Task: estimate the Boltzmann equation in r2SCAN+U+rVV10 result for Cl8 Mn1 V3 in P-3m1, no. 164 (temperature: 300).
Answer: mean width of the phonons, as a share of their frequency, at 300 K by the Boltzmann equation in r2SCAN+U 1.50 % and share of the lattice thermal conductivity that is tunnelling between modes at 300 K by the Boltzmann equation in r2SCAN+U 2.00 %

Q: What does r²SCAN give for the (100) surface of Hf2CN in Fd-3m?
A: The surface energy is 1.77 J/m².

Task: estimate the r2SCAN+U result for manganese aluminate (MnAl2O4) in P4_122, no. 91 (remark: without scattering by spins).
Answer: lattice thermal conductivity along a at 300 K by the Boltzmann equation in r2SCAN+U 16.65 W/(m K), lattice thermal conductivity along b at 300 K by the Boltzmann equation in r2SCAN+U 16.65 W/(m K), lattice thermal conductivity along c at 300 K by the Boltzmann equation in r2SCAN+U 18.08 W/(m K), lattice thermal conductivity in its best direction at 300 K by the Boltzmann equation in r2SCAN+U 18.08 W/(m K) and mean lattice thermal conductivity with one isotope of each element at 300 K by the Boltzmann equation in r2SCAN+U 17.14 W/(m K)

Task: estimate the r²SCAN result for a (103)-oriented Al3 Re5 surface in P4/mmm, no. 123.
Answer: surface energy 2.64 J/m²

Task: estimate the r2SCAN+rVV10 result for CH2O2F2·HF in P-1.
Answer: shear modulus 11 GPa and Young's modulus 27 GPa

Q: What does r2SCAN+rVV10 give for CHB in P4/nmm, no. 129?
A: The density is 1.92 g/cm³, the energy above competing phases is 179 meV/atom and the cohesive energy is 5.43 eV/atom.

Q: What does GGA-PBEsol give for ordered YGa0.5Al2.5 in P4/mmm, no. 123?
A: The volume is 18.7 Å³ per atom.

Q: What does r²SCAN give for trirutile zinc antimonate?
A: The density is 6.60 g/cm³, the energy above competing phases is -117 meV/atom and the cohesive energy is 4.23 eV/atom.
Experimentally, ZnSb2O6 (P42/mnm) has a density of 6.75 g/cm³ (tetragonal, C4 type).

Task: estimate the r²SCAN result for Be1 Li1 P1 in R3m, no. 160.
Answer: volume 12.6 Å³ per atom
Experimentally, Be1 Li1 P1 (P4/nmm) has a volume of 13.15 Å³/atom (diffraction).

Task: estimate the GGA-PBEsol result for Ta7 Ti1 in R-3m, no. 166.
Answer: net magnetic moment 0.00 μB per atom

Q: What does r2SCAN, from the Fermi surface give for B1 Cu2 N1 in P-3m1, no. 164?
A: The mean plasma frequency is 5.40 eV.

Task: estimate the r²SCAN result for cadmium orthovanadate (Cd3V2O8) in P2_1/c, no. 14.
Answer: net magnetic moment 0.00 μB per atom

Q: What does Meep, on r2SCAN with the gap of HSE06 give for stibiocolumbite (NbSbO4)?
A: The efficiency of a flat lens's zone at 365 nm is 90 %.

Q: What does r²SCAN give for Fe3Co9Si3B in I4mm?
A: The net magnetic moment is 1.26 μB per atom.

Task: estimate the r²SCAN result for the (001) surface of Ca2AgI5 in C2/m.
Answer: surface energy 0.02 J/m²

Task: estimate the r²SCAN result for a (10-10)-oriented Al1 In1 S3 surface in P6_1, no. 169.
Answer: surface energy 0.53 J/m²

Task: estimate the r²SCAN result for C-type scandium oxide.
Answer: theoretical band gap 4.44 eV
In experiments on it, the band gap is 6.0 eV (cubic).

Task: estimate the linear response in PBEsol result for aluminum diboride (AlB2) in P6/mmm, no. 191.
Answer: electron-phonon coupling λ 0.43

Task: estimate the r²SCAN result for Co4 Rb1 Te4 in C2/m, no. 12.
Answer: formation energy -0.20 eV per atom

Task: estimate the HSE result for magnesium thioaluminate (MgAl2S4) in R-3m, no. 166.
Answer: theoretical band gap 2.98 eV
In the lab, MgAl2S4 (Pnma) shows a band gap of 4.14 eV (single crystal, 300 K, optical energy gap).

Task: estimate the r2SCANh result for Ga1 N3 W1 in Cc, no. 9 (remark: without LO-TO splitting).
Answer: highest zone-center phonon frequency 1128 cm⁻¹

Task: estimate the r²SCAN result for Al2 Ni1 Y1 in Cmcm, no. 63.
Answer: volume 17.7 Å³ per atom

Q: What does HSE give for Bi2 Cd1 Cs4 in R-3m, no. 166 (temperature: 300)?
A: The lattice thermal conductivity along c at 300 K by the Boltzmann equation in HSE06 is 0.29 W/(m K).

Q: What does r²SCAN give for ScTaO4 in I41md?
A: The theoretical band gap is 3.73 eV.

Q: What does r2SCAN+rVV10 give for chalcopyrite ZnSnN2 in I-42d?
A: The shear modulus is 68 GPa and the Young's modulus is 177 GPa.

Q: What does r²SCAN give for ordered VGa0.5Al2.5 in P4/mmm, no. 123?
A: The density is 4.41 g/cm³, the energy above competing phases is 1 meV/atom, the cohesive energy is 4.09 eV/atom and the states at Fermi level is 0.15 per eV per atom.

Task: estimate the r²SCAN result for a (10-11)-oriented C2 Mo1 Sc1 surface in P6_3/mmc, no. 194.
Answer: surface energy 2.22 J/m²

Task: estimate the an independent-particle absorption spectrum (r2SCAN, shifted to HSE06's gap) result for Mo1 O4 Sn1 in I4_1/a, no. 88.
Answer: theoretical height of the onset of absorption above the band gap 0.21 eV, birefringence at 589 nm 0.418 and refractive index at 589 nm 2.84

Q: What does r2SCAN+U give for Ga1 Mo1 O4 in I4_1md, no. 109?
A: The density is 5.99 g/cm³ and the energy above competing phases is 20 meV/atom.

Task: estimate the r2SCAN with the coupling to phonons result for Sn1 Te2 Zr5 in I4/mcm, no. 140.
Answer: Sommerfeld coefficient γ in r2SCAN 37.31 mJ/(mol K²)

Task: estimate the r2SCAN+rVV10 result for AgBS2 in I-42d.
Answer: formation energy -0.34 eV per atom

Q: What does Boltzmann equation in PET-MAD, on a structure that the potential relaxed and DFT didn't, with Ta's mass set to 92.9 give for Ru2TaIn in Fm-3m (temperature: 300, mass of: Ta, mass: 92.9) (remark: without scattering by electrons)?
A: The mean lattice thermal conductivity at 300 K by the Boltzmann equation in a learned potential, with one element's mass changed is 23.38 W/(m K), the lattice thermal conductivity in its best direction at 300 K by the Boltzmann equation in a learned potential, with one element's mass changed is 23.38 W/(m K), the lattice thermal conductivity in its worst direction at 300 K by the Boltzmann equation in a learned potential, with one element's mass changed is 23.38 W/(m K), the ratio of the best direction's lattice thermal conductivity to the worst's at 300 K by the Boltzmann equation in a learned potential, with one element's mass changed is 1.00, the mean lattice thermal conductivity with one isotope of each element at 300 K by the Boltzmann equation in a learned potential, with one element's mass changed is 27.25 W/(m K) and the lattice thermal conductivity along a at 300 K by the Boltzmann equation in a learned potential, with one element's mass changed is 23.38 W/(m K).